[GFN1-xTB (tight binding)] anatase TiO2 (I41/amd), +3% biaxial strain in the (100) plane: volume = 10.5 Å³ per atom; vs measured: unstrained TiO2 (I41/amd): volume 11.35 Å³/atom (298 K, diffraction)
[PBEsol] LaYAl2O6 (R32), +1.2% biaxial strain in the (0001) plane: volume = 10.6 Å³ per atom